Compound	Space group	Case	measured	Method	Volume [Å³ per atom]
cubic VZn3	Pm-3m, #221	-	volume = 14.24 Å³/atom (diffraction)	DFT (r2SCAN)	13.6
tetragonal CaCuSe2	P4/mmm, #123	-	-	DFT (PBEsol)	22.1
trigonal WMoS2Te2	P3m1, #156	+0.75% biaxial strain in the (0001) plane	-	SevenNet-0+D3(BJ) (machine-learned potential)	20.4
trigonal Mo4SSeTe6	P3m1, #156	-	-	rev-vdW-DF2	23.7
trigonal Ga6N2As3Sb	P3m1, #156	-	-	DFT (LDA)	19.0
cubic SrCaScGeO6	F-43m, #216	-	-	DFT (PBEsol)	11.9
orthorhombic La4N2Te3	Pnnm, #58	-	-	MACE-MPA-0+D3(BJ) (machine-learned potential)	29.2
tetragonal HfTa2NbC4	I4/mmm, #139	+0.75% biaxial strain in the (110) plane	-	PET-MAD-S 1.6 (machine-learned potential)	11.5
tetragonal PbCaTi2O6	P4/mmm, #123	-	-	DFT (LDA)	11.4
orthorhombic HfO2	Pbcn, #60	-	HfO2 (P21/c): volume = 11.53 Å³/atom (diffraction)	DFT (PBEsol)	12.2
monoclinic TlAu3S2	C2/m, #12	-	-	PET-OMAD-S (machine-learned potential)	24.3
trigonal MgCdZnS3	P3m1, #156	-	-	DFT (r2SCAN)	22.5
purple plague (AuAl2)	Fm-3m	+0.75% uniaxial strain along [001]	unstrained AuAl2 (Fm-3m): volume = 18.00 Å³/atom (diffraction)	EAM (force field)	19.8
full-Heusler LiIrGa2	-	-	volume = 13.53 Å³/atom (diffraction)	DFT (r2SCAN)	13.7
orthorhombic HfSnS4	Imma, #74	-	-	DFT (PBE)	24.2
triclinic BaPb2As2O8	P1, #1	-1% biaxial strain in the (010) plane	-	DFT (PBE)	16.3